Simulation summary

Within RPBE, ordered Na₀.₅K₀.₅Cl (P4/mmm) is found to have an atomic volume of 31 Å^3/atom.
Within r²SCAN, the (111) surface of cubic potassium hexabromoplatinate (t_film = 12.2 Å) is found to have a CBM depth below vacuum of 5.0 eV.
Within PBE+D3(BJ), V substituting for Mo (site 3 of 3) in WMo3S7Te (P3m1) (1 in 9) is found to have a cell parameter a of 3.189 Å, a cell parameter along the c axis of 24.50 Å, an average of the 6 shortest interatomic distances from the doping site of 2.495 Å and a lattice volume change on a per-atom basis of -0.555 %.
The (010) surface of ordered Sc₀.₆In₀.₄N (Immm) (t_film = 4.6 Å) was studied in GGA-PBE, where its ⟨dNN⟩ equals 2.197 Å, its extent of the slab's atomic coordinates along the surface normal equals 2.409 Å and its minimum atomic pair distance r_min equals 2.104 Å.
A neutral S vacancy (site 4 of 4) in KCrP₂S₇ (C2) (33-atom simulation cell) was studied in GGA-PBEsol, where its net magnetic moment of the simulation cell (spin only) equals 9 μ_B and its largest local magnetic moment (spin contribution) equals 2.852 μ_B.
The (0001) surface of corundum-type In2O3 (R-3c) (4.9 Å film) was studied in LDA, where its CBM depth below vacuum equals 4.7 eV. When In2O3 (Ia-3) is measured, the electron affinity is 4.5 eV.
Within MACE-MPA-0 (machine-learned potential), Ba₂SO (P4/mmm) (remark: doubtful: the cell and its end members may not have kept one structure) is found to have an E_mix (ref. BaO and BaS, both Fm3̄m) of 185.7 meV atom⁻¹.
Within r²SCAN, the (010) surface of sodium selenate (Fddd) (t_film = 10.4 Å) is found to have a computed minimum direct band gap of 4.097 eV.
TaSi₂C₃ (P3m1) was studied in GGA-PBEsol, where its cell parameter a equals 3.157 Å, its cell parameter along the c axis equals 8.046 Å, its crystal density equals 6.530 g/cc, its ⟨dNN⟩ equals 1.931 Å and its minimum atomic pair distance r_min equals 1.907 Å.
Within PBE+D3, a sheet of antimony sulfide (R3̄m) (3-layer slab) is found to have a computed E_gap of 0.4 eV. Measurements on bulk Sb2S3 (orthorhombic layered stibnite, Pnma) find a band gap of 1.73 eV (single crystal, UV-visible absorption).
Within GGA-PBE, the (010) surface of TiW (Cmmm) (t_film = 9.1 Å) is found to have a density of states N(E) averaged over approximately EF ± 0.2 eV of 1.490 states/eV per atom.
A neutral As-on-Ga antisite (site 3 of 5) in In₂Ga₅As₇ (P1) (28-atom simulation cell) was studied in r²SCAN, where its largest local magnetic moment (spin contribution) equals 0.008 μ_B.
The (100) surface of Ge₂Si (Imma) (7.9 Å slab, dangling bonds saturated with H) was studied in HSE06@PBE, where its computed minimum direct band gap equals 1.866 eV.
Within MACE-MPA-0+D3(BJ) (machine-learned potential), Ga-site Pb (site 2 of 3) in Ga₆AsN₅ (P31m) (1 of 18 replaced) is found to have a substitutional energy of 2.6 eV.
Within GGA-PBEsol, iridium ditelluride (C2/m) is found to have an atomic volume of 23 Å^3/atom. In experiments on IrTe2 (C2), the volume is 23.77 Å³/atom (100 K, diffraction).
Within GGA-PBEsol, the (101̄0) surface of Cu₂GaAlO₄ (P3̄m1) (t_film = 5.0 Å) is found to have a computed minimum direct band gap of 1.778 eV.
Within PET-MAD-S 1.6 (machine-learned potential), Sn-site In (site 2 of 2) in tin carbide (P6₃mc) (1 of 16 replaced) is found to have a substitutional energy of 0.9 eV.
Within RPBE, a (110) film of ordered Sc₀.₅Al₀.₅N (approx. thickness: 8 Å, orientation: {100} (parent cubic basis), substitution: Lu for outermost Sc) is found to have an ionisation energy of 2.2 eV.
Within revPBE, the (001) surface of Sc₂Pt (Pnma) (t_film = 16.5 Å) is found to have a density of states N(E) averaged over approximately EF ± 0.4 eV of 1.056 states/eV per atom.
Within PBE+D3(BJ), a sheet of ordered InSe₀.₇₅S₀.₂₅ (Cm) (1 ML) is found to have a ⟨dNN⟩ of 2.616 Å, a distance between the outermost atomic planes of 5.435 Å, a cell parameter a of 3.989 Å and a cell parameter along the b axis of 6.902 Å.
Within PET-OMat-S+D3(BJ) (machine-learned potential), BiIn₂SbTe₆ (Cm) is found to have a wavenumber of the lowest-lying optical phonon at the Brillouin zone centre (negative if imaginary) of 31.07 cm-1.
Within GGA-PBEsol, B20 manganese monosilicide is found to have a density of states N(E) averaged over approximately EF ± 0.2 eV of 0.662 states/eV per atom, a degree of spin polarisation around EF of -46.76 % and a largest local magnetic moment (spin contribution) of 1.010 μ_B. As measured, it has an ordered moment of 0.4 μB (B20, for Mn, approximate, low-temperature helical phase).
Within GGA-PBEsol, the (112̄0) surface of ordered In₀.₄Ga₀.₆P (R3m) (t_film = 4.0 Å) is found to have a γ_surf of 0.6 J m⁻².
Within LDA, ordered Zr₀.₂₅Hf₀.₇₅O₂ (Pmm2) is found to have an atomic volume of 20 Å^3/atom.
Within HSE06@PBE, a sheet of ordered W₀.₅Mo₀.₅Te₂ (Cm) (1 ML) is found to have an ionisation energy of 4.9 eV.
The (110) surface of rutile hafnia (t_film = 6.9 Å) was studied in r2SCAN+rVV10, where its ionisation energy equals 7.8 eV.
Within GGA-PBEsol, the (11-20) surface of TaCo2Cu (P3m1) (8.0 Å film) is found to have a density of states N(E) averaged over approximately EF ± 0.2 eV of 1.166 states/eV per atom, a degree of spin polarisation around EF of -29.11 % and a largest local magnetic moment (spin contribution) of 1.573 μ_B.
A sheet of 3R-tungsten disulfide (2-layer slab) was studied in r2SCAN+rVV10 (remark: doubtful), where its ionisation energy equals 5.4 eV. In experiments on WS2 (R3m), the ionisation energy is 5.74 eV (film, 1 layer).
Within SevenNet-l3i5 (machine-learned potential), a neutral Al self-interstitial in rhombohedral aluminium fluoride (in the fluorine-rich limit, using a cell of 32 atoms) is found to have a defect formation enthalpy ΔHf of 19.6 eV.
Within GGA-PBEsol, Si-site As in tantalum disilicide (P3₂12) (1 of 18 replaced) is found to have a density of states N(E) averaged over approximately EF ± 0.4 eV of 0.311 states/eV per atom.
GaSc₂AlB₂N₆ (Cm) was studied in GGA-PBE, where its average distance d_avg from Al to the 4 nearest atoms equals 1.891 Å and its average distance d_avg from Sc to the 4 nearest atoms equals 2.144 Å.
ordered Li₉Si₃.₅Ge₀.₅ (P3m1) was studied in GGA-PBE, where its atomic volume equals 15 Å^3/atom.